Calculated properties

With PET-OMat-S (machine-learned potential), we obtain for GaBNP (P3m1) a single-crystal elastic constant C44 of 84.01 GPa, an isotropic Poisson ratio (VRH) of 0.196, an empirical-model Hv of 17.10 GPa, a vL (polycrystal) of 8.324 km s⁻¹, a polycrystalline transverse sound velocity of 5.119 km s⁻¹ and an elastic Debye temperature θD of 733.4 K.
Calculations on Mg3F2Br4 (I4/mmm) with DFT (PBEsol) yield a mh* (harmonic average over directions) of 1.340 m_e.
Calculations on NiVSbO6 (Cc) with RPBE (remark: not the ground state) yield a largest local magnetic moment (spin contribution) of 1.510 μB.
With DFT (PBE), we obtain for perovskite barium tin oxide a calculated minimum vertical band gap of 1.630 eV. In the lab, it shows a smallest direct gap of 3.5 eV (single crystal, onset of direct absorption, approximate, ellipsometry).
Calculations on Ti2Mo2C3 (R3m) with DFT (PBEsol) yield a lattice parameter a of 3.017 angstrom, a lattice parameter c of 29.69 angstrom, a density ρ of 6.890 g/cc, a mean nearest-neighbour (NN) spacing of 2.111 angstrom, a min. Mo–1NN distance of 2.135 angstrom and a longest Mo bond length in the first coordination shell of 2.207 angstrom.
Calculations on ordered Ge0.25Si0.75 (Pmc2_1) (sheared by +4.5% between the [001] and [100] axes) with PET-MAD-S 1.6 (machine-learned potential) yield an elastic strain energy of 5.503 meV/atom and a shear stress σs of 1.961 GPa.
With MACE-MPA-0+D3(BJ) (machine-learned potential), we obtain for ordered InAl0.5Ga0.5S3 (Cm) a formation energy per atom of -0.79 eV per atom.
Calculations on a sheet of InGaSe2 (-1% uniaxial strain along a shortest lattice vector) with DFT (PBEsol) yield a mean nearest-neighbour (NN) spacing of 2.549 angstrom, a thickness d from the bottommost to the topmost atom of 5.107 angstrom, a min. Ga–1NN distance of 2.492 angstrom, a longest Ga bond length in the first coordination shell of 2.605 angstrom and a lateral strain ε_lat (in-plane) of 0.274 %.
With PET-OMAD-S (machine-learned potential), we obtain for Ca3AsPO8 (R3m) (uniaxially strained by +3% along [11-20], zero transverse strain) an elastic strain energy of 4.051 meV/atom and a uniaxial normal stress (compression negative) of 3.616 GPa.
Calculations on WTiO4 (Cmmm) (uniaxially strained by +3% along [010], zero transverse strain) with DFT (PBEsol) yield a mean nearest-neighbour (NN) spacing of 1.986 angstrom, a min. Ti–1NN distance of 1.960 angstrom and a longest Ti bond length in the first coordination shell of 2.071 angstrom.
With DFT (LDA), we obtain for cubic LAO (+2.25% isotropic strain within the (001) plane) a volume per atom of 10.8 A^3/atom. In the lab, unstrained LaAlO3 (Pm-3m) shows a volume of 11.11 Å³/atom (diffraction).
With SevenNet-0 (machine-learned potential), we obtain for Ag4FCl3 (P4/mmm) (+0.5% isotropic strain within the (110) plane) an elastic strain energy of 0.052 meV/atom and a ⟨σ∥⟩ (tension positive) of 0.076 GPa.
Calculations on ordered SrZr0.5Ti0.5O3 (I4/m) with DFT (PBEsol) yield a total-energy difference E − E_Amm2 of -28.72 meV/atom.
With revPBE, we obtain for tetragonal perovskite PTO (ε_[110] = -1.5%, uniaxial) a volume per atom of 14.6 A^3/atom. Measurements on unstrained PbTiO3 (P4mm) find a volume of 12.68 Å³/atom (298 K, diffraction).
With DFT (PBE), we obtain for MnNi2O3 (P-3m1) (fixed CuNi2O3 cell) a mean nearest-neighbour (NN) spacing of 2.085 angstrom and an average nearest-neighbor distance at the 6-coordinate Mn site of 2.090 angstrom.
Calculations on TiFeO3 (Cmcm) with SevenNet-l3i5 (machine-learned potential) yield a volume per atom of 10.1 A^3/atom. Measurements on TiFeO3 (R-3) find a volume of 10.53 Å³/atom (diffraction).
With DFT (LDA), we obtain for HfPtS4 (P2/m) a mh* (harmonic average over directions) of 0.574 m_e.
With DFT (r2SCAN), we obtain for GaAlAs2 (P3m1) a volume per atom of 22.8 A^3/atom.
With DFT (PBE), we obtain for an atomically thin sheet of hafnium disulphide an average in-plane Young's modulus of the sheet of 77.44 N/m.
Calculations on BaSrTi2O6 (Pmm2) (+0.8% uniaxial strain along [001]) with DFT (r2SCAN) yield a longest O bond length in the first coordination shell of 2.118 angstrom.
With optB88-vdW, we obtain for Ta2Ru2CN3 (P3m1) (remark: doubtful: it includes the strain energy of another functional's geometry) a formation energy per atom of -0.07 eV per atom.
With vdW-DF-cx, we obtain for ordered Mg0.5Zn0.5Se (P3m1) (+0.8% isotropic strain within the (0001) plane) (remark: without LO-TO splitting) a highest-frequency Γ mode without LO–TO splitting of 297 cm⁻¹.
Calculations on MnFeCo3Ni3 (P-4m2) with MEAM (force field) yield a lowest optical-branch frequency at the BZ center (negative for an imaginary mode) of 141.1 cm⁻¹.
Calculations on zinc-blende GaN (F-43m) with DFT (PBE) yield a calculated minimum vertical band gap of 1.564 eV. When it is measured, the band gap is 3.28 eV (zinc blende, direct).